compound & case & measured & method & calculated bandgap energy [eV] \\
\hline
chalcopyrite copper aluminum ditelluride & -3% biaxial strain in the (001) plane & unstrained CuAlTe2 (I-42d): band gap 2.06 eV & HSE06 & 2.23 \\